Computed values

B4PAsSb2 in Amm2, +1.5% biaxial strain in the (010) plane, other dimensions held | r²SCAN | energy relative to the unstrained cell: 6.812 meV/atom | mean in-plane stress, positive in tension: 4.698 GPa
monoclinic Sc6S2Se2Te5 in C2/m | r2SCAN+D3(BJ) | formation energy: -1.68 eV per atom
hexagonal Hf3N in P6322 | HSEsol | lowest optical phonon at the zone centre (negative if imaginary): 91.69 cm⁻¹
tetragonal Sr2Cu in I4/mmm | HSE | bulk modulus: 18 GPa
rhombohedral Mg2SSe in R-3m | r²SCAN | calculated smallest direct gap: 3.411 eV
YZn3Ni2 in Cmmm | r²SCAN | formation energy: -0.37 eV per atom
monoclinic YSAt in P21/m | HLE16 | calculated band gap: 3.08 eV
orthorhombic AlGa3Sb2Bi2 in Fmm2 | HSE | volume: 30.5 Å³ per atom
B2 NiMn | BLYP | net magnetic moment: 2.18 μB per atom
orthorhombic PtCu in Pmmn | PET-OMAD-S (machine-learned potential) | shear modulus (Hill average): 53.11 GPa | Young's modulus (Hill average): 146.8 GPa | Poisson's ratio (Hill average): 0.383 | longitudinal speed of sound in a polycrystal: 4.167 km/s | transverse speed of sound in a polycrystal: 1.817 km/s | elastic Debye temperature: 257.6 K [observed: PtCu (R-3m): Debye temperature = 314 K (from the low-temperature heat capacity, on a sample with 50.44 at.% Pt)]
orthorhombic HfZr2NbN4 in Pmmm | HSE (remark: doubtful: it includes the strain energy of another functional's geometry) | formation energy: -1.63 eV per atom
beta-Ti3Au in Pm-3n | LDA | formation energy: -0.45 eV per atom
trigonal HfZr2Se3Te3 in P3m1 | HSE06+D3(BJ) | volume: 25.7 Å³ per atom
tetragonal Ag2CdSe4 in I41/a, under 2 GPa | r²SCAN (remark: doubtful: the cell's symmetry or starting geometry may have kept it from a lower structure; without LO-TO splitting) | highest zone-center phonon frequency: 249 cm⁻¹
CsKLi2Te2 in P-3m1 | DD-RSH-CAM | calculated band gap: 3.87 eV
Mg3RhGa2 in Immm, +1% uniaxial strain along [100] | MACE-MPA-0 (machine-learned potential) (remark: doubtful: it relaxed to a cell whose proportions differ from the given one's by over 8%) | lowest optical phonon at the zone centre (negative if imaginary): 68.69 cm⁻¹